ZrHfSe2Te2 [P2/m] (+1.5% uniaxial strain parallel to [100]) was studied in rVV10, where its energy relative to the unstrained cell equals 0.721 meV/atom and its uniaxial stress, positive in tension equals 0.526 GPa.
Fe14AlPb [Cmmm] (in the Fe14AlGe lattice) was studied in HSE, where its net moment equals 2.45 μB/atom.
Within DFT-LDA, Hg5SnSe4Te2 [Pmm2] (remark: doubtful: it includes the strain energy of another functional's geometry) is found to have an energy of formation of -0.04 eV/atom.
V2Pd3 [I4/mmm] (+3% uniaxial strain parallel to [110]) was studied in r²SCAN, where its volume equals 14.2 Å³/atom.
C2H8N2 [P21/c] (4 GPa) was studied in r2SCAN+D3(BJ), where its calculated smallest direct gap equals 5.220 eV.
Rb3TcO4 [I-42m] (-2% uniaxial strain along [100]) was studied in WC (remark: doubtful), where its hole mass (harmonic mean over directions) equals 6.589 m_e.
B19 TiPt [Pmma] (+1.5% uniaxial strain parallel to [010]) was studied in SG4, where its volume equals 15.2 Å³/atom. As measured, unstrained TiPt (Pm-3m) has a volume of 16.26 Å³/atom (diffraction).
ordered SnS0.5Te0.5 [R-3m] was studied in HSE (remark: doubtful: it includes the strain energy of another functional's geometry), where its energy relative to the Amm2 structure equals -25.20 meV/atom.
Nb4C3P [R-3m] was studied in r²SCAN, where its density equals 7.284 g/cm³, its mean distance to the nearest neighbour equals 2.266 Å, its lattice constant a equals 3.214 Å, its lattice constant c equals 33.54 Å and its mean distance from the Nb site to its first shell of neighbours equals 2.236 Å.
Ta2Co2Al [P4/mbm] (+3% biaxial strain in the (001) plane) was studied in r²SCAN (remark: doubtful), where its energy relative to the unstrained cell equals 20.30 meV/atom.
Li2Ta2SeTe3 [P3m1] was studied in SCAN, where its calculated smallest direct gap equals 0.914 eV.
Within HSE, YCl3 [Pmmn] is found to have a density of 2.538 g/cm³, a mean distance to the nearest neighbour of 2.655 Å, a lattice constant a of 3.602 Å, a lattice constant b of 7.250 Å, a lattice constant c of 9.782 Å and a mean distance from the Cl site to its 10 nearest neighbours of 3.545 Å. Measurements on YCl3 (monoclinic, C2/m) find a density of 2.61 g/cm³ (298 K, X-ray density).
RuCoIr6 [P4/mmm] was studied in r²SCAN, where its density of states within about 0.2 eV of the Fermi level equals 1.086 states/eV per atom.
B7N4P3 [I-4m2] (+2% uniaxial strain parallel to [100]) was studied in PET-MAD-S 1.6 (machine-learned potential), where its volume equals 8.2 Å³/atom.
Within r2SCAN+rVV10, Ta2WVO8 [P3m1] (remark: doubtful: the cells may be in different spin or electronic states, so their differences needn't come from the stated change) is found to have a density of states within about 0.4 eV of the Fermi level of 0.327 states/eV per atom and a spin polarisation near the Fermi level of -17.11 %.
Pb2Ca2Sb2Se [I4/mmm] was studied in DFT-LDA (remark: doubtful: it includes the strain energy of another functional's geometry), where its energy of formation equals -0.50 eV/atom.